DFT results

Calculations on cubic Si3As4 (P-43m) with the learned potential PET-MAD, at its own relaxed structure and not DFT's yield a mean atomic volume of the MLFF-optimized structure of 21.92 A^3/atom, a MLFF-predicted E_form after MLFF relaxation of -0.027 eV atom⁻¹ and a MLIP energy above competing phases (MLIP-relaxed structures) of 82 meV atom⁻¹. Calculations on monoclinic Ca2Fe2Ga2C (C2/m) with the learned potential PET-OMATPES, at its own relaxed structure and not DFT's yield a mean atomic volume of the MLFF-optimized structure of 17.32 A^3/atom, a MLFF-predicted E_form after MLFF relaxation of -0.165 eV atom⁻¹ and a MLIP energy above competing phases (MLIP-relaxed structures) of 174 meV atom⁻¹. Calculations on cubic ZnPd2O4 (Fd-3m) with the learned potential PET-MAD, at its own relaxed structure and not DFT's yield a mean atomic volume of the MLFF-optimized structure of 11.57 A^3/atom, a MLFF-predicted E_form after MLFF relaxation of -0.673 eV atom⁻¹ and a MLIP energy above competing phases (MLIP-relaxed structures) of 186 meV atom⁻¹. Calculations on monoclinic Mn2VO3F2 (C2/c) with the learned potential PET-OMATPES, at its own relaxed structure and not DFT's yield a mean atomic volume of the MLFF-optimized structure of 11.39 A^3/atom, a MLFF-predicted E_form after MLFF relaxation of -2.513 eV atom⁻¹ and a MLIP energy above competing phases (MLIP-relaxed structures) of 81 meV atom⁻¹. With the learned potential PET-MAD, at its own relaxed structure and not DFT's, we obtain for monoclinic K2Zr2S5 (C2/m) a mean atomic volume of the MLFF-optimized structure of 27.14 A^3/atom, a MLFF-predicted E_form after MLFF relaxation of -1.764 eV atom⁻¹ and a MLIP energy above competing phases (MLIP-relaxed structures) of 6 meV atom⁻¹. With the learned potential PET-MAD, at its own relaxed structure and not DFT's, we obtain for Cs2CuClF3 (Immm) a mean atomic volume of the MLFF-optimized structure of 22.50 A^3/atom, a MLFF-predicted E_form after MLFF relaxation of -2.181 eV atom⁻¹ and a MLIP energy above competing phases (MLIP-relaxed structures) of 111 meV atom⁻¹. With the learned potential PET-MAD, at its own relaxed structure and not DFT's, we obtain for monoclinic Cu3NbS4 (Pm) a mean atomic volume of the MLFF-optimized structure of 19.90 A^3/atom, a MLFF-predicted E_form after MLFF relaxation of -0.573 eV atom⁻¹ and a MLIP energy above competing phases (MLIP-relaxed structures) of 139 meV atom⁻¹. When Cu3NbS4 (P-43m) is measured, the volume is 20.80 Å³/atom (294 K, diffraction). Calculations on KAg4Cl2 (Cmmm) with the learned potential PET-MAD, at its own relaxed structure and not DFT's yield a mean atomic volume of the MLFF-optimized structure of 22.80 A^3/atom, a MLFF-predicted E_form after MLFF relaxation of -0.696 eV atom⁻¹ and a MLIP energy above competing phases (MLIP-relaxed structures) of 132 meV atom⁻¹. With the learned potential PET-MAD, at its own relaxed structure and not DFT's, we obtain for cubic Th2RhBi2 (Pn-3m) a mean atomic volume of the MLFF-optimized structure of 30.32 A^3/atom, a MLFF-predicted E_form after MLFF relaxation of -0.833 eV atom⁻¹ and a MLIP energy above competing phases (MLIP-relaxed structures) of 66 meV atom⁻¹. With the learned potential PET-OMATPES, at its own relaxed structure and not DFT's, we obtain for V2CO5 (C2/c) a mean atomic volume of the MLFF-optimized structure of 9.79 A^3/atom, a MLFF-predicted E_form after MLFF relaxation of -2.149 eV atom⁻¹ and a MLIP energy above competing phases (MLIP-relaxed structures) of 29 meV atom⁻¹. Calculations on hexagonal GdW2BeB5 (P6_3/mmc) with the learned potential PET-OMATPES, at its own relaxed structure and not DFT's yield a mean atomic volume of the MLFF-optimized structure of 9.90 A^3/atom, a MLFF-predicted E_form after MLFF relaxation of -0.363 eV atom⁻¹ and a MLIP energy above competing phases (MLIP-relaxed structures) of 174 meV atom⁻¹. With the learned potential PET-OMATPES, at its own relaxed structure and not DFT's, we obtain for CoNi2B (Cmcm) a mean atomic volume of the MLFF-optimized structure of 9.25 A^3/atom, a MLFF-predicted E_form after MLFF relaxation of -0.143 eV atom⁻¹ and a MLIP energy above competing phases (MLIP-relaxed structures) of 76 meV atom⁻¹. Calculations on tetragonal Li5La2Ni2N4 (I4/mmm) with the learned potential PET-OMATPES, at its own relaxed structure and not DFT's yield a mean atomic volume of the MLFF-optimized structure of 14.99 A^3/atom, a MLFF-predicted E_form after MLFF relaxation of -0.755 eV atom⁻¹ and a MLIP energy above competing phases (MLIP-relaxed structures) of 2 meV atom⁻¹. Calculations on trigonal Ba8LaCo (P-3m1) with the learned potential PET-OMat, at its own relaxed structure and not DFT's yield a mean atomic volume of the MLFF-optimized structure of 54.16 A^3/atom, a MLFF-predicted E_form after MLFF relaxation of 0.015 eV atom⁻¹ and a MLIP energy above competing phases (MLIP-relaxed structures) of 41 meV atom⁻¹. Calculations on TiV2O7 (P21/m) with the learned potential PET-OMATPES, at its own relaxed structure and not DFT's yield a mean atomic volume of the MLFF-optimized structure of 11.64 A^3/atom, a MLFF-predicted E_form after MLFF relaxation of -2.559 eV atom⁻¹ and a MLIP energy above competing phases (MLIP-relaxed structures) of 120 meV atom⁻¹. Calculations on rhombohedral LaTiB2O6 (R-3) with the learned potential PET-MAD, at its own relaxed structure and not DFT's yield a mean atomic volume of the MLFF-optimized structure of 11.36 A^3/atom, a MLFF-predicted E_form after MLFF relaxation of -3.058 eV atom⁻¹ and a MLIP energy above competing phases (MLIP-relaxed structures) of 82 meV atom⁻¹. Calculations on NaO (I-4m2) with the learned potential PET-MAD, at its own relaxed structure and not DFT's yield a mean atomic volume of the MLFF-optimized structure of 12.49 A^3/atom, a MLFF-predicted E_form after MLFF relaxation of -1.089 eV atom⁻¹ and a MLIP energy above competing phases (MLIP-relaxed structures) of 122 meV atom⁻¹. Experimentally, NaO (P-62m) has a formation enthalpy of -1.307 eV/atom (298 K). Experimentally, NaO (P-62m) has a volume of 12.48 Å³/atom (diffraction).